Calculations on ordered In0.5Al0.5N (Pna21, orthorhombic) with r2SCAN yield a κph,a (300 K, r2SCAN BTE) of 49.84 W/(m K), a lattice thermal conductivity along the b axis at 300 K (BTE, r2SCAN) of 53.94 W/(m K), a phonon thermal conductivity along the c axis at 300 K from r2SCAN Boltzmann transport calculations of 52.63 W/(m K), a phonon mean free path at 50% cumulative lattice thermal conductivity at 300 K (BTE, r2SCAN) of 600.9 nm, a directionally averaged lattice thermal conductivity κl at 300 K for a monoisotopic composition (Peierls–Boltzmann equation, r2SCAN) of 52.39 W/(m K) and a proportion of heat-carrying phonon scattering due to four-phonon interactions in an r2SCAN BTE calculation at 300 K of 3.0 %. With r2SCAN, we obtain for the CuHg2GaS4 (101) surface (I-42m, tetragonal) a surface energy σ of 0.3 J m-2. Experiment gives CdTe (F-43m) a volume of 34.01 Å³/atom (diffraction). Calculations on zinc-blende CdTe with B3LYP yield a V/N of 37 Å³ per atom. Calculations on CaMnF6 (R-3) with r2SCAN+U yield an average sound velocity vm of 2.25 km s⁻¹, a longitudinal sound velocity along the fastest direction of 5.23 km s⁻¹, a slowest speed of sound in any crystal direction of 1.43 km s⁻¹, a polycrystalline acoustic impedance of 11.1 MRayl and a Cahill minimum thermal conductivity κ_min at 300 K of 0.75 W/(m K). Calculations on CaAl2S4 (R-3m, rhombohedral) with r2SCAN+rVV10 yield a magnetization M of 0.0 μ_B/atom. With r2SCAN, we obtain for the Y2CTe (10-14) surface (R-3m, rhombohedral) a surface energy σ of 0.6 J m-2. With HSE06, we obtain for Cu3In2GaSe6 (C2, monoclinic) a computed minimum direct band gap of 0.99 eV. Calculations on Sr4As2O (I4/mmm, tetragonal) with HSE06 yield a magnetization M of 0.0 μ_B/atom. Calculations on LiInSi2O6 pyroxene with r2SCAN yield a high-frequency dielectric constant ε∞ (r2SCAN) of 2.91. With vdW-DF-cx, we obtain for Tl2Te3 (C2/c, monoclinic) a magnetization M of 0.0 μ_B/atom. Calculations on ZnIn3AsSe4 (P1, triclinic) (temperature: 300, mass of: Zn, mass: 300.0) with Boltzmann equation in r2SCAN, with Zn's mass set to 300 yield a coherence fraction κC/(κP + κC) at 300 K from r2SCAN BTE calculations with one element's mass modified of 1.32 %, a Γ_4ph/Γ_total of heat-carrying phonons at 300 K (r2SCAN, BTE, mass of one element changed) of 7.7 %, a phonon mean free path at 50% cumulative lattice thermal conductivity at 300 K (BTE, r2SCAN, one element's mass changed) of 175.3 nm, a lattice thermal conductivity along the a axis at 300 K from the Boltzmann transport equation in r2SCAN with the atomic mass of one element changed of 3.30 W/(m K), a κl,b (300 K, BTE, r2SCAN, mass substitution on one element) of 3.59 W/(m K) and a lattice thermal conductivity along the c axis at 300 K (BTE, r2SCAN, one element's mass modified) of 3.82 W/(m K). With r2SCAN, for the best-conducting or the mean polarisation, we obtain for C14 NbCr2 (remark: above a zero of ε1 at 0.38 eV that is too damped to count) an energy of the lowest-lying plasmon mode for the most conducting or the mean polarization of 10.40 eV.